Computed values

gamma-Ge₃N₄ (Fd3̄m)
functional: MS2
mean atomic volume: 10.0 Å³ per atom

TiTaSi2 (P-6m2), +2.4% uniaxial strain along [001]
functional: MACE-MPA-0 (machine-learned potential)
mean atomic volume: 15.5 Å³ per atom

ordered Hg₀.₅Cd₀.₅Te (P4̄m2)
functional: rev-vdW-DF2
mean atomic volume: 36.5 Å³ per atom

CdCl2-type NiCl₂ (R3̄m)
functional: PET-OMat-S+D3(BJ) (machine-learned potential)
mean atomic volume: 19.4 Å³ per atom
observed: volume = 20.31 Å³/atom (diffraction)

Fe3Co (Cmmm), -1.5% uniaxial strain along [001]
functional: MEAM (force field)
mean atomic volume: 11.5 Å³ per atom

B2 TiAl
functional: SCAN
mean atomic volume: 15.9 Å³ per atom

V₅CN₄ (R3̄m), +1% (112̄0) biaxial strain
functional: PET-OMAD-S (machine-learned potential)
mean atomic volume: 8.6 Å³ per atom

InAlPBi (Pmm2)
functional: GGA-PBE
mean atomic volume: 29.2 Å³ per atom

Ag2CuSn (P3m1), at 5 GPa
functional: GGA-PBEsol
mean atomic volume: 16.7 Å³ per atom

ordered W₀.₂₅Mo₀.₇₅N (P6₃mc), +2% (0001) biaxial strain
functional: PET-MAD-S 1.6 (machine-learned potential)
mean atomic volume: 10.3 Å³ per atom

rhombohedral double perovskite Ba₂BiSbO₆
functional: r²SCAN
mean atomic volume: 15.7 Å³ per atom
observed: volume = 15.66 Å³/atom (diffraction)

Nb₂S₅ (I4/mmm), at p = 6 GPa
functional: GFN1-xTB (tight binding)
mean atomic volume: 21.2 Å³ per atom

rock-salt PbTe (Fm-3m)
functional: optB88-vdW
mean atomic volume: 36.8 Å³ per atom
observed: volume = 33.73 Å³/atom (diffraction)

CoTa₂O₆ (C2/m), -1.6% (001) biaxial strain
functional: CHGNet 0.3.0 (machine-learned potential)
mean atomic volume: 12.4 Å³ per atom
observed: unstrained CoTa2O6 (P42/mnm): volume = 11.43 Å³/atom (diffraction)

LaPtZnGa (R3m)
functional: PET-OMAD-S (machine-learned potential)
mean atomic volume: 20.7 Å³ per atom

Cs₂LiCo₃F₁₂ (C2/m)
functional: PBE+U
mean atomic volume: 15.6 Å³ per atom